europium telluride (EuTe) [Fm-3m, No. 225] | PET-OMat-S (machine-learned potential) | volume 35.2 Å³ per atom [observed: volume 35.68 Å³/atom (diffraction)]
Fe1 Ni1 [C2/m, No. 12], -0.75% biaxial strain in the (001) plane | SevenNet-l3i5 (machine-learned potential) | energy relative to the unstrained cell 0.651 meV/atom | mean in-plane stress, positive in tension -1.223 GPa
Ti4CoNi3Si4 [Pm] | optB86b-vdW | density of states within about 0.4 eV of the Fermi level 0.674 states/eV per atom
C1 N5 Zr6 [C2/m, No. 12] | PBE | volume 12.3 Å³ per atom
rock-salt calcium sulfide, +1% uniaxial strain along [001] | B3LYP | calculated band gap 3.95 eV [observed: unstrained CaS (Fm-3m): band gap 4.41 eV]
C1 Ta1 V1 [P3m1, No. 156] | PBE | energy of formation -0.52 eV per atom
CdZnCl4, sheet | r²SCAN+D3(BJ) | ionization potential 8.16 eV
Co1 N2 V1 [R-3m, No. 166] | r2SCAN | density of states within about 0.2 eV of the Fermi level 0.342 states/eV per atom | mean Fermi velocity 2.207 10⁵ m/s | spin polarisation near the Fermi level 94.79 % | largest spin moment on one atom 1.374 μB
Al2 N1 P1 [P-4m2, No. 115], +1.6% biaxial strain in the (110) plane | PBE | lowest optical phonon at the zone centre (negative if imaginary) 205.6 cm⁻¹
Cd1 Li2 S4 Si1 [I-4, No. 82], -3% uniaxial strain along [001] | WC (remark: doubtful: it includes the strain energy of another functional's geometry) | energy relative to the unstrained cell -0.390 meV/atom
Al1 In5 P6 [Pm, No. 6] | PET-MAD-S 1.6+D3(BJ) (machine-learned potential) | bulk modulus 69 GPa
WC-type molybdenum phosphide | PBEsol | volume 14.2 Å³ per atom [observed: volume 14.35 Å³/atom (diffraction)]
Li3Al2Bi2 [C2/m] | PBEsol | density 5.146 g/cm³ | mean distance to the nearest neighbour 2.808 Å | lattice constant a 16.50 Å | lattice constant b 4.521 Å | lattice constant c 4.377 Å | β of the conventional cell 103.2 °
tungsten ditelluride (WTe₂), freestanding sheet | HSE06@PBE (remark: doubtful: the step to a band edge, which was taken from another method's bands, may not hold here) | ionization potential 4.83 eV
rutile GeO2 [P42/mnm] | PBEsol | calculated smallest direct gap 1.566 eV [observed: band gap 4.68 eV (rutile, 10 K, optical absorption)]
germanium selenide (GeSe), freestanding sheet | HSEsol | ionization potential 4.51 eV
GaAlN2 [Pmc21] | PET-OMAD-S (machine-learned potential) | volume 10.9 Å³ per atom
ThPd2Si2 [I4/mmm], +0.8% biaxial strain in the (001) plane | r2SCAN | volume 18.0 Å³ per atom
ordered Si₀.₅Ge₂.₅N₄ [Cc, No. 9], -2.4% biaxial strain in the (001) plane, other dimensions held | PBE | calculated smallest direct gap 3.500 eV
Lu8 Te1 [P-62m, No. 189], -3% uniaxial strain along [11-20] | PET-OMat-S (machine-learned potential) | volume 28.5 Å³ per atom [observed: unstrained Lu8 Te1 (P-62m): volume 28.74 Å³/atom (diffraction)]
Ba2 Bi1 O6 Ta1 [Pmm2, No. 25], on the lattice of Pb2BiTaO6 | r²SCAN+rVV10 | calculated band gap 1.86 eV [observed: Ba2 Bi1 O6 Ta1 (R-3): band gap 3.2 eV (film, 40 nm, optical absorption)]
ordered Ga₀.₅Al₁.₅O₃ [R3, No. 146], +1.5% biaxial strain in the (0001) plane, other dimensions held | LDA | mean distance to the nearest neighbour 1.876 Å | shortest distance from Al to its first shell of neighbours 1.870 Å | longest distance from Al to its first shell of neighbours 1.984 Å
Bi1 Cl6 Na1 Rb2 [P4/mmm, No. 123] | PET-MAD-S 1.6 (machine-learned potential) (remark: without LO-TO splitting) | top optical phonon 264 cm⁻¹
Ca2 F6 Sr1 [P-3m1, No. 164], -3.6% biaxial strain in the (0001) plane, other dimensions held | PBE | energy relative to the unstrained cell 21.39 meV/atom | mean in-plane stress, positive in tension -6.952 GPa